DFT results

monoclinic C6H14F4HfN2O2 (C2/c)
functional: HSE06
calculated least direct gap: 6.17 eV
calculated band gap with spin-orbit coupling: 6.17 eV
calculated least direct gap with spin-orbit coupling: 6.17 eV

tetragonal Ba2TmCu3O6 (P4/mmm)
functional: HSE06
remark: 4f levels left out
calculated least direct gap: 3.10 eV

monoclinic Cd2PCl2 (P21/c)
functional: HSE06
calculated least direct gap: 2.41 eV
calculated band gap with spin-orbit coupling: 2.33 eV

monoclinic MgTe3O8 (C2/c)
functional: HSE06
calculated least direct gap: 3.64 eV
calculated band gap with spin-orbit coupling: 3.48 eV
calculated least direct gap with spin-orbit coupling: 3.60 eV

tetragonal InMoSbO6 (P42nm)
functional: r2SCAN
calculated least direct gap: 0.64 eV
calculated band gap with spin-orbit coupling: 0.54 eV
experiment: InMoSbO6 (orthorhombic layered van der Waals oxide, P21212): band gap 2.9 eV (powder, UV-vis-NIR diffuse reflectance)

orthorhombic Ca11GaSb9 (Iba2)
functional: HSE06
calculated least direct gap: 1.38 eV
calculated band gap with spin-orbit coupling: 1.27 eV
calculated least direct gap with spin-orbit coupling: 1.35 eV

hexagonal Rb5AgAs2 (P63/mmc)
functional: HSE06
calculated least direct gap: 0.93 eV
calculated band gap with spin-orbit coupling: 0.72 eV

triclinic Ca2Fe3O8 (P-1)
functional: HSE06
calculated least direct gap: 2.34 eV